How well do first-principles methods describe MnNb3O6 (Immm)?

Volume
- calculated, DFT (PBE): 11.94 Å³/atom
- calculated, r2SCAN+U: 11.83 Å³/atom
- calculated, DFT (r2SCAN): 11.79 Å³/atom
- lab: 11.77 Å³/atom (298 K, diffraction)